Computed values

KLi2F3 in I4/mmm, (100) surface, 7.5 Å film / N12-SX / theoretical band gap: 7.57 eV
ordered Zr0.5Ti0.5GeO4 in #35, (010) surface plane, slab thickness = 9.8 Å / HISS / theoretical band gap: 3.71 eV
UCs2O4 in #139, (100) surface plane, slab thickness = 6.5 Å / PBEsol / theoretical band gap: 0.50 eV
InRhF6 in C2/m, sheet, 1 layer / HSE06+D3 / theoretical band gap: 3.98 eV
ordered Sc0.25In0.25Al0.5N in #12, (010) surface plane, slab thickness = 4.6 Å / r2SCAN / theoretical band gap: 0.00 eV
Ni4AgAl5 in P4/mmm, (101) surface, 11.3 Å film / r2SCAN+rVV10 / theoretical band gap: 0.00 eV
PtPdCo4Ni2 in #6 / HSE12s / theoretical band gap: 0.00 eV
GaFeRuHf in #216 / r2SCAN / theoretical band gap: 0.00 eV
ZnMg2SSe2 in #36, (100) surface plane, slab thickness = 12.3 Å / r2SCAN / theoretical band gap: 3.25 eV
Zr3Ag5, (110) film, about 7 Å thick, with Zn for the outermost Ag / HSE06 / theoretical band gap: 0.00 eV
As5P in #39, two-dimensional crystal, N = 2 layers / LDA / theoretical band gap: 0.00 eV
ordered Mg0.25Cd0.5Zn0.25O in #12, (010) surface plane, slab thickness = 7.9 Å / HSE06 / theoretical band gap: 1.09 eV
Zn4AgAu2 in #166 / PBEsol / theoretical band gap: 0.00 eV
ordered SrS0.2Se0.8 in #139 / rMS-RPBEl / theoretical band gap: 2.65 eV
B2 AlRu / r2SCAN / theoretical band gap: 0.00 eV; vs measured: band gap 0 eV (metallic, no gap)
NbPd3Au5 in Imm2 / PBEsol+DMFT / theoretical band gap: 0.00 eV